Computed values

When the (001) surface plane of molybdomenite (PbSeO3) (6.4 Å slab) is calculated with r2SCAN, the electron affinity χ is 1.83 eV. When MgCu4Sn in F-43m is calculated with PBE, the DOS within ~0.4 eV of E_F is 0.164 states/eV per atom. When Te in P4/mmm, tetragonal is calculated with r²SCAN+D3(BJ), the DOS within ~0.4 eV of E_F is 0.546 states/eV per atom. When L11 CoPt is calculated with LDA, the DOS within ~0.2 eV of E_F is 1.078 states/eV per atom, the ⟨v_F⟩ is 3.891 10⁵ m/s, the spin polarisation in the vicinity of the Fermi level is -62.51 % and the maximum spin magnetic moment on a single atom is 1.784 Bohr magnetons. In the lab, CoPt (P4/mmm) shows an ordered moment of 1.7 μB (for Co, on a powder).